DFT results

| compound | space group | method | result | measured |
|---|---|---|---|---|
| Pd₃S₂ | #155 | r²SCAN | product of λ and the phonons' mean square energy in r2SCAN, with any correction for spin-orbit coupling 151 meV²; logarithmic mean energy of the phonons that couple in r2SCAN, with any correction for spin-orbit coupling 17.1 meV | - |
| calcium pyroniobate | #227 | r²SCAN | net magnetic moment 0.00 μB per atom | - |
| Y₂Zn₁₇ | #166 | r²SCAN | formation energy -0.29 eV per atom | formation enthalpy -533 kJ/mol (298 K, Zn vapour pressure) |
| CaGeTe₂ | #6 | r2SCAN+rVV10, quasi-harmonic to first order | thermal pressure coefficient at 300 K by r2SCAN 1.23 MPa/K; mean Grüneisen parameter at 300 K by r2SCAN 0.94 | - |